We ran r²SCAN on BaCa2Pb3S6 (space group C2/m) and found that its atomic volume is 26.7 Å³ per atom.
When CaMg5As4 (space group P-3m1) is calculated with PET-OMAD-S (machine-learned potential) (remark: without LO-TO splitting), the maximum zone-center phonon frequency (no LO-TO splitting) is 281 cm⁻¹.
When Li3CeBi2 (space group P-3m1) (-1.5% isotropic strain within the (10-10) plane) is calculated with r²SCAN, the net magnetization is 0.17 μB per atom.
When Ba3HfTi2P6 (space group C2/m) is calculated with optB88-vdW, the D(E) averaged from about 0.4 eV below to about 0.4 eV above E_F is 0.295 states/eV per atom and the ΔH_mix relative to BaTiP2 (R-3m) and BaHfP2 (R-3m) is 5.623 meV per atom.
We ran PBEsol on Co2B (space group I4/mcm) (-0.8% isotropic strain within the (001) plane) and found that its D(E) averaged from about 0.2 eV below to about 0.2 eV above E_F is 0.995 states/eV per atom, its spin polarization near E_F is -48.53 %, its maximum local spin moment is 0.958 Bohr magnetons, its E_strain is 1.522 meV per atom and its average in-plane stress (σ_xx + σ_yy)/2 (tensile > 0) is -4.015 GPa. As measured, unstrained Co2B (tetragonal I4/mcm) has an ordered moment of 0.76 μB (for Co, magnetization).
We ran HSE06 on ZnInAlSe2S2 (space group C2) and found that its calculated E_g is 2.73 eV.
When ZnGeP2 (space group I-42d) (in the ZnGeAs2 lattice) is calculated with r²SCAN (remark: without LO-TO splitting), the maximum zone-center phonon frequency (no LO-TO splitting) is 332 cm⁻¹. Experiment gives unstrained ZnGeP2 (I-42d) a highest zone-centre phonon of 399 cm⁻¹ (optical phonon spectroscopy).
We ran r²SCAN on 2H-BaNiO3 (space group P63/mmc) (+3% biaxial strain in the (0001) plane) and found that its cell parameter a is 5.819 angstrom, its c is 4.744 angstrom, its D_calc is 5.825 g/cm^3, its nearest-neighbor distance averaged over all atoms is 2.081 angstrom, its shortest bond length from Ba to its first coordination sphere is 2.919 angstrom and its longest Ba–X distance (X = first-shell neighbor) is 3.046 angstrom. Experiment gives unstrained BaNiO3 (hexagonal, P63/mmc) a = 5.635, c = 4.804 Å (powder X-ray diffraction).
When Ba3SnO (space group Pm-3m) (in the Sr3SnO lattice) is calculated with r²SCAN, the nearest-neighbor distance averaged over all atoms is 2.786 angstrom and the average Ba-site bond length (2 nearest neighbors) is 2.573 angstrom.
When TlInRuH6 (space group P312) is calculated with mTASK, the harmonic mean of the directional hole effective masses is 1.135 m0.
When CaAlF6 (space group Fm-3m) (-0.75% uniaxial strain parallel to [111]) is calculated with r²SCAN (remark: without LO-TO splitting), the maximum zone-center phonon frequency (no LO-TO splitting) is 600 cm⁻¹.
When CuAl2SeTe3 (space group P1) is calculated with LDA, the D(E) averaged from about 0.2 eV below to about 0.2 eV above E_F is 0.609 states/eV per atom.
When ZnAlSbTe (space group R3m) (-2% uniaxial strain parallel to [1-100]) is calculated with r²SCAN, the mean transverse normal strain is 0.524 %.
When Mg2Li (space group C2/c) is calculated with HISS, the atomic volume is 21.8 Å³ per atom.
When NaCl-type BaO (-2.4% isotropic strain within the (001) plane) is calculated with LDA, the lowest zone-center optical phonon frequency (negative if imaginary) is -90.45 cm⁻¹, the ⟨ε_∞⟩ is 4.340, the long-wavelength index of refraction (isotropic average) is 2.083 and the birefringence Δn (n_e − n_o) is -0.029. As measured, unstrained BaO (Fm-3m) has an electronic permittivity of 3.9 (square of refractive index) and a refractive index of 1.98 (at 589 nm, made by fusion).
When NbAs (space group P-6m2) is calculated with PBEsol, the D_calc is 8.134 g/cm^3, the nearest-neighbor distance averaged over all atoms is 2.608 angstrom, the cell parameter a is 3.382 angstrom, the c is 3.459 angstrom and the average As-site bond length (6 nearest neighbors) is 2.608 angstrom. In the lab, NbAs (tetragonal, I41md) shows a density of 7.93 g/cm³.
When Li2InBS4 (space group I-4) is calculated with PET-OMat-S (machine-learned potential), the bulk modulus B is 48 GPa.
We ran PET-MAD-S 1.6 (machine-learned potential) on ordered Sn0.5Ge0.5C3 (space group P3m1) and found that its atomic volume is 9.7 Å³ per atom.
We ran PBEsol on Ru7Pd (space group Im-3m) (in the Fe7Pd lattice) and found that its lowest zone-center optical phonon frequency (negative if imaginary) is -307.1 cm⁻¹.
We ran AM05 on Zr6Mn2FeRh3 (space group Cmmm) and found that its ΔE_f is -0.49 eV atom⁻¹.
When ZnPbP2 (space group I-42d) is calculated with PBEsol, the C44 is 45.12 GPa, the Γ-point frequency of the computational cell's topmost phonon branch is 334.4 cm⁻¹, the Poisson's ratio ν_H in the Hill approximation is 0.276, the longitudinal sound velocity v_l (polycrystalline) is 4.307 km s⁻¹, the speed of sound (shear waves, polycrystal) is 2.396 km s⁻¹ and the θ_D^el is 277.4 K.
We ran r²SCAN on Ca5Sb2OTe (space group P4/mmm) and found that its atomic volume is 27.3 Å³ per atom.
When LaCu3Al2 (space group P6/mmm) is calculated with rev-vdW-DF2, the atomic volume is 17.3 Å³ per atom.
When ScYIr4 (space group F-43m) is calculated with PET-MAD-S 1.6 (machine-learned potential), the atomic volume is 17.3 Å³ per atom.
When Cu4Si (space group Cmmm) is calculated with r²SCAN, the D(E) averaged from about 0.2 eV below to about 0.2 eV above E_F is 0.334 states/eV per atom, the Drude plasma energy ħω_p averaged over directions is 7.662 eV and the mean ρ_0 × λ over crystal directions is 8.024 10⁻¹⁶ Ω m².
We ran r²SCAN on Al4GaN3O3 (space group Pmm2) and found that its ΔE_f is -2.11 eV atom⁻¹.
When BaMg2Cu2 (space group Fmmm) is calculated with PBEsol, the atomic volume is 22.7 Å³ per atom.
We ran PET-MAD-S 1.6+D3(BJ) (machine-learned potential) on BeZnPb2N4 (space group I-4) and found that its ΔE_f is 0.17 eV atom⁻¹.
When TaTi2AlB8 (space group P6/mmm) is calculated with r²SCAN, the ρ(300 K) is 15.7 μΩ cm.
When RuIn3 (space group P42/mnm) (+2.4% shear strain between [001] and [110]) is calculated with HSE06, the calculated minimum vertical band gap is 1.082 eV.
We ran LDA on NiZnSn2O6 (space group R3) and found that its maximum local spin moment is 1.535 Bohr magnetons.
We ran r²SCAN on ErFe2Si2 (space group I4/mmm) (+2% isotropic strain within the (001) plane) and found that its spin polarization near E_F is -57.91 % and its maximum local spin moment is 2.869 Bohr magnetons.